At the r2SCAN+U level, BeV₂O₆ [C2] shows a G of 22 GPa and a Young modulus of 47 GPa. At the r2SCAN meta-GGA level, Ta₁₁WB₆ [Cm] shows a G of 186 GPa and a Young modulus of 451 GPa. According to r2SCAN meta-GGA, W₂NiPt₃ [C2/m] has a G of 112 GPa and a Young modulus of 297 GPa. At the r2SCAN+rVV10 level, Ba₃Au₃C₁₆ [Pmm2] shows a G of 64 GPa and a Young modulus of 158 GPa. According to r2SCAN+rVV10, Zn₂TeSe [I4̄2d] has a G of 27 GPa and a Young modulus of 71 GPa. At the r2SCAN+U level, Y₁₈MnMo₅O₃₆ [P1̄] shows a G of 60 GPa and a Young modulus of 160 GPa. At the r2SCAN+U level, Na₂MoO₃ [P1̄] shows a G of 60 GPa and a Young modulus of 150 GPa. At the r2SCAN meta-GGA level, AuScO2 [R-3m] shows a G of 44 GPa and a Young modulus of 121 GPa. According to r2SCAN meta-GGA, Rb₂Lu₂Ti₃O₁₀ [Pbca] has a G of 52 GPa and a Young modulus of 131 GPa. According to r2SCAN meta-GGA, Ti₃V₅Co₈Cu₃Si₈ [Pmm2] has a G of 98 GPa and a Young modulus of 254 GPa. According to r2SCAN meta-GGA, SnSiO₃ [R3̄] has a G of 33 GPa and a Young modulus of 78 GPa. At the r2SCAN meta-GGA level, Sn₉Bi₆OSe₂ [Cm] shows a G of 13 GPa and a Young modulus of 33 GPa. At the r2SCAN meta-GGA level, Sc₈RuPd₅Cu₂ [P4/nmm] shows a G of 44 GPa and a Young modulus of 117 GPa. At the r2SCAN meta-GGA level, LaPdGe [P6₃/mmc] shows a G of 28 GPa and a Young modulus of 75 GPa. Experiment gives TiO2 (P42/mnm) a shear modulus of 111.6 GPa (Hill average of measured elastic constants) and a Young's modulus of 283 GPa (rutile, ceramic). According to r2SCAN+rVV10, rutile TiO₂ [P4₂/mnm] has a G of 118 GPa and a Young modulus of 305 GPa. At the r2SCAN+rVV10 level, CsGe₃P₃ [C2/m] shows a G of 17 GPa and a Young modulus of 43 GPa. According to DFT-LDA, Cr₄Co₂IrPt [Pmmn] has a G of 150 GPa and a Young modulus of 390 GPa. At the DFT (PBEsol) level, ReRh [Pmma] shows a G of 207 GPa and a Young modulus of 521 GPa. According to r2SCAN+rVV10, NH4TlGe2Cl6 [Pc] has a G of 4 GPa and a Young modulus of 11 GPa. According to r2SCAN meta-GGA, Ta₆Ga₂Ge₉As [C2] has a G of 116 GPa and a Young modulus of 281 GPa. According to r2SCAN meta-GGA, LiRhSi₂O₆ [C2/c] has a G of 75 GPa and a Young modulus of 190 GPa. At the r2SCAN meta-GGA level, Mn₂Fe₃Co₄Pd₉ [P4/mmm] shows a G of 74 GPa and a Young modulus of 195 GPa. According to r2SCAN+rVV10, SnTa₂SeS₄ [P2₁/c] has a G of 24 GPa and a Young modulus of 61 GPa. At the r2SCAN meta-GGA level, CsNb₃O₇ [Pnma] shows a G of 28 GPa and a Young modulus of 70 GPa.